r2SCAN gives a neutral platinum vacancy in Pt5ZrSi in No. 123 a change of the net moment by a vacancy of 0.00 μB. r2SCAN gives Mg2NdP2 in No. 164 a bulk modulus of 76 GPa. In experiments on MgTiO3 (R-3), the volume is 10.25 Å³/atom (diffraction). HSE06 predicts that LiNbO3-type magnesium titanium trioxide has a volume of 10.1 Å³ per atom. In the lab, NaSbS2 (P-1) shows a volume of 23.95 Å³/atom (diffraction). r2SCAN predicts that sodium metathioantimonite (NaSbS2) in No. 146 has a volume of 27.8 Å³ per atom. r2SCAN predicts that a (11-20) slab of Al3IrLu2 in No. 194 has a surface energy of 1.64 J/m². r2SCAN predicts that Co4NiTe10 in No. 12 has a shear modulus of 30 GPa and a Young's modulus of 79 GPa. r2SCAN gives BiGaRh2 in No. 129 a formation energy of -0.40 eV per atom. r2SCAN gives Hf3NiS6 in No. 141 a magnetic moment of 0.00 μB per atom. an optimally tuned hybrid predicts that Be12MgC5N2 in No. 166 has a calculated band gap of 2.51 eV. r2SCAN+U gives V3HfSr4O12 in No. 58 a bulk modulus of 172 GPa. r2SCAN predicts that double perovskite strontium aluminum tantalate has a bulk modulus of 189 GPa. r2SCAN gives hydrogen in an interstitial position in Hf3MgN4 in No. 221 a binding energy of one added H atom of -1.71 eV, a volume that one added H atom takes up of 3.4 Å³ and a change of the cell's net moment with one H atom added of 0.00 μB.